First-principles data

Calculations on PbB2GeO6 (R-3) (+1.5% biaxial strain in the (0001) plane) with PBE yield an average volume per atom of 11.7 Å³/atom.
With PET-OMat-S (machine-learned potential), we obtain for the Au-Cd-Sn compound AuCdSn2 (No. 164) (+1.5% biaxial strain in the (10-10) plane) an average volume per atom of 27.0 Å³/atom.
Calculations on vanadium(IV) sulfide (No. 164) with rev-vdW-DF2 yield an average volume per atom of 16.7 Å³/atom.
As measured, GaN (P63mc) has a volume of 11.52 Å³/atom (diffraction). Calculations on gallium mononitride (No. 194) with PBE yield an average volume per atom of 10.0 Å³/atom.
Calculations on the hafnium chromium nitride HfCr2N3 (No. 139) with LAK yield an average volume per atom of 10.4 Å³/atom.
With PBE+D3(BJ), we obtain for the hafnium zirconium sulfide Hf2ZrS6 (No. 12) (+1% biaxial strain in the (001) plane) an average volume per atom of 22.0 Å³/atom.
Calculations on the strontium aluminum zirconium oxide SrAl2ZrO6 (No. 155) with MACE-MPA-0 (machine-learned potential) yield an average volume per atom of 10.5 Å³/atom.
Calculations on AuAg3In4 (P3m1) (+0.8% uniaxial strain along [0001]) with PBEsol yield an average volume per atom of 20.3 Å³/atom.
With rigid-ion Morse (force field), we obtain for ordered Mg0.2Zn0.8O (No. 8) (-0.5% biaxial strain in the (100) plane) an average volume per atom of 11.7 Å³/atom.
Calculations on Mn2Fe2Co (Cm) (+1.2% biaxial strain in the (001) plane) with MEAM (force field) yield an average volume per atom of 11.9 Å³/atom.
Calculations on the strontium tin titanium oxide Sr3SnTi2O9 (No. 164) with LDA yield an average volume per atom of 12.0 Å³/atom.
Calculations on ordered CdSe0.75S0.25 (No. 221) with LDA yield an average volume per atom of 21.3 Å³/atom.
Calculations on ordered Ba0.5Ca0.5F2 (No. 123) with LDA yield an average volume per atom of 15.3 Å³/atom.
Calculations on Nb3CN2 (No. 12) (+3.6% uniaxial strain along [001]) with r²SCAN yield an average volume per atom of 11.1 Å³/atom.
Calculations on ordered Na1.5Li1.5As (No. 156) with PET-MAD-S 1.6 (machine-learned potential) yield an average volume per atom of 20.7 Å³/atom.
With PBE+D3(BJ), we obtain for AlBSb2 (Amm2) an average volume per atom of 21.7 Å³/atom.
Calculations on ordered Sn0.5Si0.5C (No. 186) (+0.75% uniaxial strain along [11-20]) with SevenNet-l3i5 (machine-learned potential) yield an average volume per atom of 13.3 Å³/atom.
In the lab, BN (F-43m) shows a volume of 5.91 Å³/atom (diffraction). Calculations on boron nitride (No. 194) (started as NiAs type) with rev-vdW-DF2 yield an average volume per atom of 5.4 Å³/atom.
With PBEsol, we obtain for the lanthanum cobalt boride LaCo2B2 (No. 139) (+1.6% biaxial strain in the (001) plane) an average volume per atom of 13.0 Å³/atom.
As measured, unstrained Si2N2O (Cmc21) has a volume of 11.82 Å³/atom (diffraction). Calculations on sinoite (disilicon dinitride oxide) (+1.2% biaxial strain in the (010) plane) with PBE yield an average volume per atom of 12.3 Å³/atom.
With PBEsol, we obtain for Mg2ZnO3 (P3m1) (P3m1 order with 33% unlike pairs) an average volume per atom of 11.9 Å³/atom.
Calculations on ordered InP0.375As0.625 (No. 6) (Pm order with 42% unlike pairs) with r²SCAN yield an average volume per atom of 27.4 Å³/atom.
Calculations on ordered Ge0.2Si0.8 (No. 160) with SevenNet-l3i5 (machine-learned potential) yield an average volume per atom of 21.0 Å³/atom.
Calculations on the Ni-Cu-Al compound NiCuAl (No. 8) (-2.4% uniaxial strain along [001]) with EAM (force field) (remark: doubtful: it relaxed to a cell whose proportions differ from the given one's by over 8%) yield an average volume per atom of 13.1 Å³/atom.